Calculated properties

compound, space group, case, theory, remark, volume per atom [Å³/atom], experiment
ordered Cd₀.₂₅Zn₀.₇₅S, "P4̄m2, no. 115", -, r2SCAN+D4, -, 21, -
Zr₂Ti₃Al, "R3̄m, no. 166", -, DFT-r2SCAN, -, 19, -
ScIrGa₂, "Cmcm, no. 63", under uniaxial strain of -1.5% in the [010] direction, PET-OMat-S (machine-learned potential), -, 17, -
TlCu₂Bi, "Pmmn, no. 59", -, HSEsol, -, 20, -
BaPtZn₂Si, "I4mm, no. 107", -, optB88-vdW, -, 21, -
Ta6CN2, P-31m, -, BLYP, -, 14, -
ZrAgAl₂, "P4/mmm, no. 123", -, optB88-vdW, -, 18, -
In₄NAs₂P, "P3m1, no. 156", -, DFT-r2SCAN, -, 24, -
MgZnAl, "F4̄3m, no. 216", -, r2SCAN+rVV10, -, 19, -
CdAs₂PbO₆, "R3, no. 146", -, DFT-r2SCAN, -, 17, -
ordered BaTeSe₁.₅S₀.₅, "Fmm2, no. 42", -, DFT-PBEsol, -, 30, -
ordered BiSeI₀.₅Br₀.₅, "Pm, no. 6", under uniaxial strain of +1.6% in the [001] direction, rVV10, -, 34, -
SrZnPd₄, "Cmmm, no. 65", -, DFT-PBEsol, -, 18, -
orthorhombic silicon disulfide, "Ibam, no. 72", -, PBEsol+D3(BJ), doubtful: it relaxed to a cell whose proportions differ from the given one's by over 8%, 22, volume = 24.65 Å³/atom (diffraction)
LaAg4, I4/mmm, -, HSE12, -, 22, -
LiZnBiF6, P3, -, DFT-r2SCAN, -, 12, -